Compound  Symmetry  System  Functional  Remark  Result  experiment
orthorhombic SnGeS2  Pmc2_1, orthorhombic  (001) surface plane  r2SCAN  -  surface formation energy 0.14 J/m²  -
tetragonal CaPt2AlSi  P4/nmm, tetragonal  -  r2SCAN  -  compression modulus 126 GPa  -
CoNi8  I4/mmm  (411) surface  r²SCAN+rVV10  -  electron work function 4.75 eV  -
monoclinic RbBeBr3  C2/m, monoclinic  -  r²SCAN+rVV10  -  compression modulus 16 GPa  -
orthorhombic Mg2Al2O5  Ima2, orthorhombic  -  r²SCAN+rVV10  -  theoretical density 3.51 g/cm3; ΔE vs. competing phases 143 meV atom⁻¹; cohesive energy (E_coh) 5.92 eV atom⁻¹  -
TaV2W2Si10  C2  (001) surface  r2SCAN  -  surface formation energy 2.25 J/m²  -
rhombohedral InF3  R-3c, rhombohedral  -  r²SCAN+rVV10  -  formation energy per atom -2.83 eV atom⁻¹  formation enthalpy = -1189 kJ/mol
tetragonal Sc2Mo  P4/nmm, tetragonal  -  r2SCAN  -  theoretical density 4.82 g/cm3; ΔE vs. competing phases 45 meV atom⁻¹; cohesive energy (E_coh) 4.52 eV atom⁻¹; total DOS at the Fermi energy 0.76 per eV per atom  -
monoclinic Mn24Ni5  C2, monoclinic  (001) surface plane  RPBE  -  non-dissociative N2 adsorption energy with the RPBE functional -0.31 eV  -
orthorhombic Sc2W3O12  -  NM calculation  r2SCAN  -  cell volume per atom 18.4 A^3/atom  Sc2W3O12 (Pbcn): volume = 17.89 Å³/atom (diffraction)
cubic Cu7Si  Fm-3m, cubic  Ne_i  r2SCAN  with the framework broken  binding energy of an extra neon atom to the host lattice -6.37 eV  -
RbInO2  R-3m  -  r²SCAN+rVV10  -  theoretical density 6.30 g/cm3; ΔE vs. competing phases -73 meV atom⁻¹; cohesive energy (E_coh) 4.11 eV atom⁻¹  -
orthorhombic SbAsSe3  Pnma, orthorhombic  V_Se (q = 0)  HSE06+D3  -  vacancy-induced change in total magnetic moment 0.00 μ_B  -
Zn3Al2Te6  C2  -  the study of doping limits (r²SCAN, against HSE06's band edges)  -  EF − EV at the p-type doping limit 0.35 eV; n-type doping limit below the CBM 0.78 eV  -
tetragonal UZr4N5  I4/m, tetragonal  V_N (q = 0)  r2SCAN  -  vacancy-induced change in total magnetic moment 0.48 μ_B  -
pyrochlore Yb2Sn2O7  -  -  r2SCAN  -  compression modulus 186 GPa  bulk modulus = 192 GPa (polycrystal, ultrasonic resonance)